CoSi2 [Cmce] was studied in DFT (PBE), where its V/N equals 12.5 Å^3/atom. As measured, CoSi2 (Fm-3m) has a volume of 12.87 Å³/atom (diffraction).
Within DFT (LDA), P8 Si3 Zr3 [P-6] is found to have a V/N of 18.4 Å^3/atom.
Within EAM (force field), Al10 Cu1 Ta1 [R-3] (+1% axial strain in the [0001] direction) (remark: doubtful: it relaxed to a cell whose proportions differ from the given one's by over 8%) is found to have a V/N of 16.5 Å^3/atom.
Within SevenNet-l3i5 (machine-learned potential), Li1 Rh1 [P-6m2] (ε_biax = -3% in the (0001) plane) is found to have a V/N of 12.9 Å^3/atom.
Co3 In1 Pb1 S2 [R-3m] (ε_biax = -4.5% in the (0001) plane) was studied in PET-OMat-S (machine-learned potential), where its V/N equals 15.4 Å^3/atom.
Within DFT (PBE), CsCl-type RbI [Pm-3m] (-2% biaxial strain in the (001) plane) is found to have a V/N of 43.8 Å^3/atom. Experiment gives unstrained RbI (Fm-3m) a volume of 49.47 Å³/atom (diffraction).
Within DFT (r2SCAN), Hf2 Mo3 N6 W1 [P3m1] is found to have a V/N of 10.6 Å^3/atom.
Within DFT (LDA), SnO (tin(II) oxide) [Pmn21] is found to have a V/N of 17.3 Å^3/atom. In experiments on SnO (P4/nmm), the volume is 17.48 Å³/atom (diffraction).
Within DFT (r2SCAN), Mg3SSe2 [I-4m2] is found to have a V/N of 24.9 Å^3/atom.
Within PET-OMat-S (machine-learned potential), Ba2 O6 Sn1 Ti1 [P4/mmm] is found to have a V/N of 13.9 Å^3/atom.
Within SevenNet-l3i5+D3(BJ) (machine-learned potential), KNbCl6 (potassium hexachloroniobate(V)) [F-43m] is found to have a V/N of 29.8 Å^3/atom.
Co9 Mg5 P7 [P-6] (-2% axial strain in the [0001] direction) was studied in DFT (PBE) (remark: doubtful: the cell isn't fully relaxed), where its V/N equals 12.6 Å^3/atom.
BPS4 (boron thiophosphate) [I222] (ε_biax = +3.6% in the (001) plane) was studied in r2SCAN+D3(BJ), where its V/N equals 22.3 Å^3/atom. Experiment gives unstrained BPS4 (I222) a volume of 22.15 Å³/atom (diffraction).
Within DFT (PBEsol), PtPdSi2 [Pmn21] is found to have a V/N of 14.8 Å^3/atom.
Within PET-OMat-S (machine-learned potential), As1 Mn2 Na2 Sb1 [P4mm] (remark: doubtful: it relaxed to a cell whose proportions differ from the given one's by over 8%) is found to have a V/N of 20.3 Å^3/atom.
F3 O4 P1 Sn3 [R3] (ε_biax = +1% in the (0001) plane) was studied in DFT (PBE), where its V/N equals 19.2 Å^3/atom. As measured, unstrained F3 O4 P1 Sn3 (R3) has a volume of 17.34 Å³/atom (diffraction).
Within DFT (PBEsol), Ge2 Sr1 Zn2 [I4/mmm] (-1% axial strain in the [100] direction) is found to have a V/N of 19.7 Å^3/atom.
Ag2 Br1 Cl1 [R-3m] (ε_biax = +3% in the (0001) plane) was studied in DFT (PBE), where its V/N equals 23.8 Å^3/atom.
Ge1 Mo1 Pd1 [P-62m] (ε_biax = -1.5% in the (10-10) plane) was studied in PET-OMat-S (machine-learned potential), where its V/N equals 15.3 Å^3/atom.
O8 Si1 Sn3 [P2/m] was studied in PET-MAD-S 1.6+D3(BJ) (machine-learned potential), where its V/N equals 10.9 Å^3/atom.
21R-SiC [R3m] was studied in PET-OMat-S (machine-learned potential), where its V/N equals 10.5 Å^3/atom. Experiment gives SiC (P3m1) a volume of 10.35 Å³/atom (diffraction).
Within DFT (PBE), Co2 Ni1 Si6 [P-3m1] (ε_biax = +1.2% in the (11-20) plane) is found to have a V/N of 13.1 Å^3/atom.
Within DFT (LDA), Bi3 Se1 Te2 [P3m1] (-1.5% axial strain in the [1-100] direction) is found to have a V/N of 31.3 Å^3/atom.
Within DFT (r2SCAN), Al1 In1 Mg1 O4 [R3m] (ε_biax = +1.6% in the (0001) plane) is found to have a V/N of 11.3 Å^3/atom.
Within DFT (PBEsol), Ge1 O16 Si6 Sn1 [C2] (ε_biax = -2% in the (010) plane) is found to have a V/N of 14.5 Å^3/atom.
Within SevenNet-0 (machine-learned potential), Fe2 Pd1 Pt1 [Cmmm] is found to have a V/N of 13.8 Å^3/atom.
Within EAM (force field), Cu1 Zr1 [Cm] (ε_biax = +2% in the (010) plane) (remark: doubtful: it relaxed to a cell whose proportions differ from the given one's by over 8%) is found to have a V/N of 18.6 Å^3/atom.
Within DFT (PBE), η-Cu2In is found to have a V/N of 15.6 Å^3/atom.
NbCrSi [P-62m] (+0.8% uniaxial strain along [11-20]) was studied in DFT (PBEsol), where its V/N equals 13.7 Å^3/atom.
Within DFT (PBE), Pb1 Si1 Ti2 [P-6m2] (ε_biax = -0.5% in the (0001) plane) is found to have a V/N of 20.0 Å^3/atom.
Al5 Ga1 N6 [P31m] (-3% axial strain in the [0001] direction) was studied in DFT (LDA), where its V/N equals 10.1 Å^3/atom.
Mg1 O6 Zn5 [Cm] (ε_biax = +0.8% in the (001) plane) was studied in MACE-MPA-0 (machine-learned potential), where its V/N equals 12.5 Å^3/atom.